DFT results

Calculations on Y2ScCu2AgO6 in C2 with DFT-LDA yield a mean atomic volume of 14 Å3/atom. Calculations on cubic Nb3Au in Pm-3n, No. 223 (biaxial ε∥ = -0.5%, (110) plane) with HSE yield a lowest q = 0 optical phonon frequency ν_opt (minus sign if imaginary) of 68.12 cm⁻¹. Calculations on trigonal Y2HfP3 in P-3m1, No. 164 with r²SCAN yield a cell length a of 3.887 Å, a unit-cell parameter c of 9.600 Å, a mass per unit volume of 5.939 g/cm³ and an average nearest-neighbor distance ⟨dNN⟩ of 2.729 Å. With r²SCAN, we obtain for BSi2P in I-42d (at 2 GPa) a mean atomic volume of 15 Å3/atom. Calculations on tetragonal Sr2InO3F in P4/nmm, No. 129 with HISS yield a mean atomic volume of 16 Å3/atom. With r²SCAN, we obtain for L21 YPd2Sn (remark: doubtful: differences from other cells or methods may come from unequal k-meshes, smearings or other settings; without LO-TO splitting) a highest optical phonon frequency at Γ of 171 cm⁻¹. Calculations on tetragonal In5As4Sb in I-4, No. 82 with revM06 yield a calculated bandgap energy of 1.6 eV. In experiments on unstrained MnAl (CsCl type, Pm-3m), a = 2.98 Å. In experiments on unstrained MnAl (τ (L1_0), P4/mmm), the density is 5.2 g/cm³. With r²SCAN, we obtain for MnAl in Pm-3m (-1% biaxial strain in the (111) plane) a cell length a of 3.018 Å, a mass per unit volume of 4.950 g/cm³, an average nearest-neighbor distance ⟨dNN⟩ of 2.607 Å, a d_min(Al–first shell) of 2.607 Å, a maximum first-shell Al–neighbour separation r_max of 2.633 Å and an ε⊥ (normal to the (111) plane) of 0.128 %. In experiments on unstrained Ti (P63/mmc), the volume is 17.66 Å³/atom (diffraction). Calculations on omega-phase titanium (+2.4% strain applied along the [1-100] axis) with PET-MAD-S 1.6 (machine-learned potential) yield a mean atomic volume of 17 Å3/atom. With GGA-PBEsol, we obtain for hexagonal Nb4InGeN2 in P-6m2, No. 187 an electronic density of states near the Fermi level (within about 0.2 eV) of 0.468 states/eV per atom, a Voigt–Reuss–Hill shear modulus of 85.30 GPa, an E_VRH of 222.6 GPa, an elastic modulus C11 of 269.3 GPa, an elastic modulus C12 of 135.7 GPa and an elastic modulus C13 of 152.6 GPa. With r²SCAN, we obtain for Cs2RuCl6 in Fm-3m (remark: doubtful: the run may have ended in a false, metastable or unconverged electronic or spin state) a highest Γ-point phonon frequency of the simulation cell of 358.7 cm⁻¹. Calculations on Ti2TaW5 in C2/m with SG4 yield a mean atomic volume of 16 Å3/atom.